Computed values

| Crystal | Symmetry | System | Theory | Remark | Volume [Å³ per atom] | lab value |
|---|---|---|---|---|---|---|
| RbLiS | P4$_2$/mmc, #131 | - | HSE06 | - | 30.3 | RbLiS (P4/nmm): volume = 23.67 Å³/atom (diffraction) |
| CaSr$_2$BaS$_4$ | Cmmm, #65 | - | vdW-DF2 | - | 29.2 | - |
| In$_2$PdLaSi | Imm2, #44 | - | HSE06 | - | 22.1 | - |
| ZnCd$_3$STe$_3$ | R3m, #160 | - | PET-OMat-S+D3(BJ) (machine-learned potential) | - | 30.5 | - |
| Sn$_8$AuAg | C222, #21 | under biaxial strain of -1% in the (100) plane | r2SCAN | - | 25.4 | - |
| TaScSr$_2$O$_6$ | P4/mmm, #123 | - | PBEsol | - | 13.1 | - |
| Al$_3$GaLa | Fmm2, #42 | - | HISS | - | 20.6 | - |
| NbO | Pm$\bar{3}$m, #221 | under biaxial strain of +1% in the (110) plane | r2SCAN | - | 12.7 | unstrained NbO (Pm-3m): volume = 12.44 Å³/atom (diffraction) |
| HfCu$_2$P$_2$ | P$\bar{3}$m1, #164 | P = 2 GPa | r²SCAN+rVV10 | - | 14.9 | - |
| Zn$_2$HgCd$_2$Te$_5$ | R3m, #160 | - | Stillinger-Weber (force field) | - | 31.5 | - |
| full-Heusler SnNi$_2$V | - | - | HSE06 | - | 13.9 | volume = 13.74 Å³/atom (diffraction) |
| Ru2W3CN4 | P3m1 | - | r²SCAN+rVV10 | - | 10.3 | - |
| AlNb2GaSb2 | P-4m2 | - | mBEEF | - | 18.8 | - |
| BiSbNb$_2$O$_8$ | Cm, #8 | - | HISS | - | 13.8 | - |
| CdP$_2$ | Pna2$_1$, #33 | uniaxially strained by -1% along [010] | r2SCAN | - | 23.3 | unstrained CdP2 (Pna21): volume = 23.07 Å³/atom (diffraction) |
| V$_4$Ta$_3$Hf$_5$ | I4mm, #107 | - | PBEsol | - | 17.7 | - |
| CdRh$_2$Pt | Cmmm, #65 | - | HSE03 | - | 15.2 | - |
| CuSr$_2$O$_4$ | I4/mmm, #139 | P = 16 GPa | SCAN+rVV10 | - | 11.7 | - |
| Hg$_3$S$_2$Se | R3m, #160 | - | PBEsol | - | 26.5 | - |
| Nb$_3$B$_4$ | Immm, #71 | - | HSE12s | - | 10.3 | volume = 10.97 Å³/atom (diffraction) |
| VTaHf$_2$S$_4$Se$_4$ | C2/m, #12 | - | r²SCAN+D3(BJ) | - | 22.3 | - |
| BiFePbSrO$_6$ | F$\bar{4}$3m, #216 | - | PET-OMat-S (machine-learned potential) | not the ground state | 14.0 | - |
| CaSr$_2$BaO$_4$ | Cmmm, #65 | under biaxial strain of -1.6% in the (001) plane | LDA | - | 16.1 | - |
| Ag3P11 | Cm | - | TM | - | 19.9 | volume = 20.31 Å³/atom (diffraction) |